Calculated properties

zircon-type holmium vanadate by vdW-DF3-opt2 → bulk modulus 143 GPa [experiment: bulk modulus = 143 GPa (powder, high-pressure X-ray diffraction in argon)]
scheelite-type BaMoO4 (I41/a) by vdW-DF2, under hydrostatic pressure → bulk modulus 58 GPa [experiment: bulk modulus = 56 GPa (scheelite, high-pressure synchrotron powder X-ray diffraction)]
titanium tin carbide MAX phase by r2SCAN → bulk modulus 146 GPa [experiment: bulk modulus = 152 GPa (211 MAX phase, hexagonal, powder, 300 K, high-pressure synchrotron XRD in DAC)]
gray As (R-3m) by vdW-DF2, Reuss's bound, as under hydrostatic pressure (remark: it relaxed far from the starting structure) → bulk modulus 10 GPa [experiment: bulk modulus = 63.1 GPa (298 K)]
sursassite (Mn2Al3Si3O14H3) by revPBE+D3 (remark: D3 may have made this false) → bulk modulus 137 GPa
NaTl-type InLi by B3LYP → bulk modulus 32 GPa [experiment: bulk modulus = 39 GPa (NaTl type)]
Ag (Fm-3m) by PBE → bulk modulus 91 GPa [experiment: bulk modulus = 100.7 GPa (300 K)]
alpha-arsenic(III) telluride by BEEF-vdW → bulk modulus 16 GPa [experiment: bulk modulus = 24 GPa (powder, high-pressure X-ray diffraction)]
alpha-quartz-type gallium(III) arsenate by rev-vdW-DF2, Reuss's bound, as under hydrostatic pressure → bulk modulus 36 GPa
cubic indium monophosphide (F-43m) by HSEsol → bulk modulus 74 GPa [experiment: bulk modulus = 71.1 GPa]
wurtzite CdS (P63mc) by vdW-DF-cx → bulk modulus 60 GPa [experiment: bulk modulus = 60.7 GPa (greenockite, single crystal, 298 K, adiabatic, constant electric field)]
sellaite (magnesium difluoride) by PBEsol, Reuss's bound at 300 K, on the crystal relaxed again in that → bulk modulus 92 GPa [experiment: bulk modulus = 101.9 GPa (adiabatic)]
strontianite (strontium carbonate) (Pnma) by SCAN → bulk modulus 66 GPa [experiment: bulk modulus = 62 GPa (powder, high-pressure X-ray diffraction)]
rhombohedral praseodymium orthoaluminate by PBEsol, Reuss's bound at 300 K, on the crystal relaxed again in that → bulk modulus 190 GPa
beryl (Be3Al2Si6O18) by vdW-DF2 → bulk modulus 163 GPa [experiment: bulk modulus = 170 GPa (beryl, single crystal, isothermal, single-crystal XRD compression)]
scheelite lithium gadolinium tetrafluoride by HSE06 → bulk modulus 81 GPa [experiment: bulk modulus = 76 GPa (Birch-Murnaghan fit)]
terbium iron garnet (TbIG) by r2SCAN → bulk modulus 167 GPa
bertrandite (Be4Si2O9H2) by PBE → bulk modulus 73 GPa [experiment: bulk modulus = 72 GPa (bertrandite, high-pressure X-ray diffraction)]
perovskite KCoF3 (Pm-3m) by PBE+U → bulk modulus 69 GPa [experiment: bulk modulus = 78.7 GPa (adiabatic)]
marcasite-type iron diselenide by MS2 → bulk modulus 119 GPa [experiment: bulk modulus = 121.6 GPa (marcasite-type orthorhombic, single crystal, 300 K, single-crystal X-ray microdiffraction in diamond anvil cell)]
rhombohedral BiFeO3 (R3c) by PBE+U → bulk modulus 99 GPa [experiment: bulk modulus = 100 GPa (powder, synchrotron XRD in a diamond anvil cell at room temperature)]
sapphire (aluminium oxide) by vdW-DF2 → bulk modulus 219 GPa [experiment: bulk modulus = 253 GPa (trigonal)]
ammonium chloride phase III by HSEsol → bulk modulus 28 GPa [experiment: NH4Cl (solid, Pm-3m): bulk modulus = 17.8 GPa (293 K, cubic, from single-crystal elastic constants)]
chrysoberyl (beryllium aluminium oxide) by PBEsol, Reuss's bound at 300 K, on the crystal relaxed again in that → bulk modulus 214 GPa [experiment: bulk modulus = 242 GPa (olivine, single crystal, 300 K, isothermal, K' fixed at 4, natural sample, high-pressure X-ray diffraction)]
MAX-phase chromium aluminium carbide by PBEsol → bulk modulus 203 GPa [experiment: bulk modulus = 138 GPa (polycrystal, ultrasonic speeds of sound)]
orthorhombic CaZrO3 (Pnma) by HSE06+D3 → bulk modulus 172 GPa [experiment: bulk modulus = 154 GPa]
AlTa4C3 MAX phase by PBEsol, Reuss's bound at 300 K, on the crystal relaxed again in that → bulk modulus 240 GPa [experiment: bulk modulus = 261 GPa (high-pressure X-ray diffraction)]
Bi2MnTe4 (manganese bismuth telluride) (R-3m) by LAK → bulk modulus 26 GPa
rock-salt TaC (Fm-3m) by r2SCAN → bulk modulus 342 GPa [experiment: bulk modulus = 344 GPa (room-temperature experiment of Brown et al. 1966)]
Fe2As (diiron arsenide) (P4/nmm) by rev-vdW-DF2, Reuss's bound, as under hydrostatic pressure → bulk modulus 148 GPa [experiment: bulk modulus = 168.6 GPa (high-pressure synchrotron X-ray diffraction)]
MnWO4 (P2/c) by r²SCAN0 → bulk modulus 148 GPa [experiment: bulk modulus = 131 GPa (single crystal, high-pressure single-crystal diffraction of Macavei and Schulz)]
spinel zinc thiochromite (Fd-3m) by LDA → bulk modulus 103 GPa [experiment: bulk modulus = 96 GPa (300 K, synchrotron powder XRD in a diamond anvil cell with helium)]